DFT results

## BaSrTiO4 (Pnma)
HSE06 results
calculated minimum direct band gap: 3.59 eV
calculated band gap including spin-orbit coupling: 3.46 eV

## Hf6O11(CO3) (P-1)
HSE06 results
calculated minimum direct band gap: 5.91 eV

## Rb2GeO3 (Cmc21)
HSE06 results
calculated minimum direct band gap: 4.73 eV

## U4V2O29Se4 (P-1)
HSE06 results
calculated minimum direct band gap: 3.78 eV

## V2LaSr5O7N3 (P21)
HSE06 results
calculated minimum direct band gap: 2.15 eV

## huanzalaite (WMgO4)
HSE06 results
calculated minimum direct band gap: 4.93 eV
calculated band gap including spin-orbit coupling: 4.85 eV
measured: band gap = 4.95 eV (77 K, excitation threshold of thermally stimulated luminescence), band gap = 4.06 eV (wolframite, direct, optical absorption)

## Fe4Sb2O9 (Pbam)
r²SCANh results
calculated minimum direct band gap: 2.88 eV
calculated band gap including spin-orbit coupling: 2.88 eV
density: 5.10 g/cc
formation energy with respect to competing phases: 11 meV per atom

## V5SnHf2S12 (P-1)
HSE06 results
calculated minimum direct band gap: 1.09 eV

## Mo3Y2Sr3O6N6 (Ia-3)
HSE06 results
calculated minimum direct band gap: 3.52 eV
calculated band gap including spin-orbit coupling: 3.51 eV

## MgCsSb (P4/nmm)
HSE06 results
calculated minimum direct band gap: 1.43 eV
calculated band gap including spin-orbit coupling: 1.11 eV

## InSc3O6 (R-3)
HSE06 results
calculated minimum direct band gap: 5.86 eV
density: 4.69 g/cc
formation energy with respect to competing phases: 58 meV per atom

## ZnRa3Te4 (Pnma)
r²SCAN+rVV10 results
calculated minimum direct band gap: 2.04 eV

## Cu2LiSbS4 (I-4)
HSE06+D3 results
calculated minimum direct band gap: 1.53 eV
calculated band gap including spin-orbit coupling: 1.53 eV
density: 4.17 g/cc
formation energy with respect to competing phases: 6 meV per atom

## Be3ZnSe4 (P-43m)
HSE06 results
calculated minimum direct band gap: 3.56 eV
calculated band gap including spin-orbit coupling: 3.41 eV
density: 4.58 g/cc
formation energy with respect to competing phases: 31 meV per atom

## Gd2Si2O7 (C2/m)
r²SCANh results
calculated minimum direct band gap: 6.10 eV
density: 5.44 g/cc
formation energy with respect to competing phases: 9 meV per atom
measured: Gd2Si2O7 (type E (orthorhombic), Pna21): density = 5.51 g/cm³ (powder, X-ray density)

## ordered Mg0.5Cd0.5GeN2 (P21)
HSE06+D3 results
calculated minimum direct band gap: 3.27 eV
calculated band gap including spin-orbit coupling: 3.21 eV
density: 5.81 g/cc
formation energy with respect to competing phases: 24 meV per atom

## Sn2PtMg2O8 (C2/m)
HSE06 results
calculated minimum direct band gap: 4.34 eV
density: 6.45 g/cc
formation energy with respect to competing phases: 42 meV per atom

## TaMg2BiO6 (R3)
HSE06 results
calculated minimum direct band gap: 3.84 eV
calculated band gap including spin-orbit coupling: 3.31 eV

## A-type Sm2O3
HSE06 results
remark: 4f levels left out
calculated minimum direct band gap: 5.91 eV
measured: Sm2O3 (cubic, Ia-3): band gap = 5.0 eV

## ScCuBaS3 (Cmcm)
HSE06 results
calculated minimum direct band gap: 2.00 eV
measured: optical gap = 2.06 eV (at an unstated temperature, by diffuse reflectance, on a powder)

## Cu2K4Te2S (C2/c)
HSE06 results
calculated minimum direct band gap: 3.08 eV

## InSrBaO3Cl (P4/nmm)
HSE06 results
calculated minimum direct band gap: 4.64 eV
calculated band gap including spin-orbit coupling: 3.78 eV

## corundum Ir2O3, spin-restricted
HSE06 results
calculated minimum direct band gap: 2.80 eV
density: 13.24 g/cc

## Pt4BaP6 (R-3)
HSE06 results
calculated minimum direct band gap: 1.59 eV
calculated band gap including spin-orbit coupling: 1.39 eV